NaBiW2O8 (No. 12) / mTASK / theoretical energy gap 3.91 eV; vs measured: NaBiW2O8 (alloy, I41/a): band gap = 3.47 eV (optical absorption)
Ba4Al2Ge2AsP (No. 6) / LAK / mean atomic volume 34.6 Å3/atom